Calculated properties

1. BaSrHfZrO6 (F-43m): DFT (PBE) cell volume per atom 14.7 Å³ per atom
2. GeSi3O8 (P312): rigid-ion Morse (force field) cell volume per atom 17.6 Å³ per atom
3. MgGeZn2O4 (P3m1): DFT (PBE) cell volume per atom 13.3 Å³ per atom
4. Si3Sn (P-4m2): GFN1-xTB (tight binding) cell volume per atom 24.1 Å³ per atom
5. TiBi2S6 (Fdd2), biaxially strained by -1.5% in the (001) plane: DFT (PBE) cell volume per atom 34.9 Å³ per atom
6. wurtzite aluminum arsenide (P6_3mc), biaxially strained by -3% in the (10-10) plane: DFT (PBEsol) cell volume per atom 22.1 Å³ per atom; vs measured: unstrained AlAs (F-43m): volume = 22.67 Å³/atom (diffraction)
7. Zn3Se2Te (Imm2): DFT-LDA cell volume per atom 23.6 Å³ per atom
8. GeSnO4 (P-4m2): DFT (PBEsol) cell volume per atom 10.6 Å³ per atom